DFT results

At the LDA+U level, a two-dimensional crystal of O1-nickel dioxide (1 layer) shows an ionization potential (IP) of 9.05 eV.
At the DFT (PBEsol) level, a (11-20) slab of Zn5SSe2Te2 in R3m (6.1 Å film) shows an ionization potential (IP) of 5.50 eV.
At the vdW-DF-cx level, a two-dimensional crystal of 2H-tungsten disulphide (1 layer) shows an ionization potential (IP) of 5.83 eV. When WS2 (R3m) is measured, the ionisation energy is 5.74 eV (film, 1 layer).
At the DFT-LDA level, a (11-20) slab of ScAlN2 in P3m1 (8.3 Å film) shows an ionization potential (IP) of 4.56 eV.
According to HSE06@PBE, a two-dimensional crystal of In2AlGaSe2Te2 in Pm (2 layers) (remark: doubtful) has an ionization potential (IP) of 6.08 eV.
At the r2SCAN meta-GGA level, a (11-20) slab of Ga2Al3As5 in Cm (8.0 Å film) shows an ionization potential (IP) of 5.49 eV.
According to PBE+D3(BJ), a (110) slab of zinc blende cadmium(II) sulfide in F-43m (12.6 Å film) has an ionization potential (IP) of 6.00 eV. Experiment gives CdS (phase not stated) an ionisation energy of 6.7 eV (single crystal, (110) face, 1x1 surface).
According to DFT (PBE), a (11-20) slab of YAuGe in P6_3mc (9.0 Å film) has an ionization potential (IP) of 3.96 eV.
At the DFT (PBEsol) level, a (010) slab of HZO in P2_1/m (5.4 Å film) (remark: doubtful: the cell's symmetry or starting geometry may have kept it from a lower structure) shows an ionization potential (IP) of 5.18 eV.
According to DFT (PBEsol), a (100) slab of Cs2PdI6 in I4/mmm (13.8 Å film) has an ionization potential (IP) of 5.81 eV.
According to revTPSS, a sheet of Zr4S4TeSe3 has an ionization potential (IP) of 5.65 eV.
At the PBE+D3 level, the (11-20) surface of rhombohedral LaAlO3 in R-3c (5.4 Å film) shows an ionization potential (IP) of 5.82 eV.
According to HSE06 hybrid DFT, a (100) slab of Al3As2Sb in Imm2 (8.3 Å film) has an ionization potential (IP) of 5.66 eV.
According to HSE06@PBE, a (010) slab of GeSiO4 in Cmmm (9.2 Å film) has an ionization potential (IP) of 8.88 eV.
At the optB88-vdW level, a two-dimensional crystal of W2SeTe3 in Pm (1 layer) (remark: doubtful) shows an ionization potential (IP) of 4.60 eV.
At the HSE06+D3(BJ) level, a (010) slab of In3Al2As4Sb in Cm (4.3 Å film) shows an ionization potential (IP) of 5.63 eV.
According to PBEsol+D3(BJ), a (11-20) slab of Zn2SeTe in P3m1 (4.2 Å film) has an ionization potential (IP) of 5.83 eV.
According to DFT-LDA, a sheet of WMoS2Se2 in Pm (1 layer) (remark: doubtful) has an ionization potential (IP) of 6.17 eV.
According to RPBE+D3, a (110) slab of cubic potassium tetrahydroborate in F-43m (11.9 Å film) has an ionization potential (IP) of 6.39 eV.
According to DFT (PBEsol), a (100) slab of Pb2SSe in P4/nmm (8.5 Å film) has an ionization potential (IP) of 4.56 eV.
At the DFT (PBE) level, a (110) slab of stannic oxide in I-42d (10.3 Å film) shows an ionization potential (IP) of 7.78 eV. Measurements on SnO2 (rutile, P42/mnm) find an ionisation energy of 8.5 eV.
At the DFT (PBEsol) level, a (110) slab of lithium metagermanate in Cmc2_1 (4.8 Å film) shows an ionization potential (IP) of 5.95 eV.
At the DFT (PBE) level, a (111) slab of vacancy-ordered double perovskite cesium hexaiodostannate(IV) (13.3 Å film) shows an ionization potential (IP) of 5.62 eV. Measurements on Cs2SnI6 (Fm-3m) find an ionisation energy of 5.94 eV (powder, 300 K, UPS).
According to DFT (PBE), a (11-20) slab of GaAl4P5 in R3m (5.8 Å film) has an ionization potential (IP) of 5.58 eV.
At the DFT (PBEsol) level, the (010) surface of Ge2BiSbTe5 in Cm (6.1 Å film) shows an ionization potential (IP) of 4.50 eV.
At the HSE06@PBE level, a sheet of InGaSe2 in P-3m1 (2 layers) (remark: doubtful) shows an ionization potential (IP) of 6.11 eV.
According to HSE06 hybrid DFT, a (11-20) slab of InAlAsSb in R3m (4.4 Å film) has an ionization potential (IP) of 5.58 eV.
At the HSE06@PBE level, a sheet of PAsO4 in Pnma (2 layers) shows an ionization potential (IP) of 10.04 eV.
According to DFT (PBE), a (010) slab of ScInS3 in Cm (3.8 Å film) has an ionization potential (IP) of 6.39 eV.
According to DFT (PBE), a (001) slab of germanium in P4_32_12 (8.9 Å film, hydrogen-capped) has an ionization potential (IP) of 5.14 eV.
According to DFT (PBEsol), a two-dimensional crystal of HfZrS4 in P2/m (2 layers) has an ionization potential (IP) of 6.34 eV.
According to HSE06@PBE, the (010) surface of GaAlSb2 in Pmc21 (22.7 Å film) has an ionization potential (IP) of 4.88 eV.